DFT results

DFT (PBEsol) gives W3TiSi8 (Pmmm) a cell volume per atom of 13.5 Å^3/atom.
hybrid DFT (HSE06) gives Mn4NiCo3 (Im-3m) a cell volume per atom of 12.9 Å^3/atom.
DFT (PBEsol) gives ordered LiTlS0.5TeSe0.5 (C2) a cell volume per atom of 28.7 Å^3/atom.
r2SCAN+D3(BJ)+SOC gives Mo3Ta2 (I4/mmm) a cell volume per atom of 16.2 Å^3/atom.
hybrid DFT (HSE06) gives ordered Ba0.25Ca0.75Se (P6_3/mmc) a cell volume per atom of 28.5 Å^3/atom.
DFT (r2SCAN) predicts that AlCsTe2 (C2/c) has a cell volume per atom of 42.1 Å^3/atom.
BEEF-vdW gives AgKCsSb (P2_1/m) (-1.2% biaxial strain in the (001) plane) a cell volume per atom of 40.3 Å^3/atom.
DFT (r2SCAN) gives ferroelectric orthorhombic hafnium dioxide a cell volume per atom of 11.1 Å^3/atom. As measured, HfO2 (P21/c) has a volume of 11.53 Å³/atom (diffraction).
r2SCAN+SOC gives PbMo3 (Pm-3n) a cell volume per atom of 17.1 Å^3/atom.
SOGGA gives W3Nb (P4/mmm) a cell volume per atom of 16.0 Å^3/atom.
r2SCAN+SOC gives ordered Sn0.4Ge0.2Si0.4 (R-3m) (-1.6% biaxial strain in the (0001) plane) a cell volume per atom of 25.6 Å^3/atom.
SevenNet-0+D3(BJ) (machine-learned potential) gives gallium(III) arsenide (GaAs) (+2% biaxial strain in the (110) plane) a cell volume per atom of 23.4 Å^3/atom. As measured, unstrained GaAs (F-43m) has a volume of 22.59 Å³/atom (diffraction).